Calculated properties

Compound; Space group; System; observed; Functional; Remark; net magnetic moment μ [μB/atom]
FeCoNi; P3m1; (11-20) surface, 8.0 Å film; -; GGA-PBE; -; 1.70
4H-BaSrMn2O6; -; -; -; WC; not the ground state; 0.60
NiFe; Pmma; -; Fe0.5Ni0.5 (alloy, Fm-3m): saturation moment per atom = 1.65 μB (magnetisation); vdW-DF2; -; 1.63
hexagonal close-packed Ni; -; (10-10)-oriented surface, thickness t = 6.4 Å; -; GGA-PBEsol; -; 0.67
LiCoF4; P21/c; (010)-oriented surface, thickness t = 4.8 Å; -; r²SCAN; not the ground state; 0.67
full-Heusler Co2FeAl; -; (110)-oriented surface, thickness t = 8.0 Å; -; GGA-PBE; -; 1.18
MnP-type CrP; -; (100)-oriented surface, thickness t = 10.7 Å; -; DFT-LDA; doubtful; 0.03
GdZn; Pm-3m; (110) surface, 5.0 Å film; -; GGA-PBEsol; -; 3.84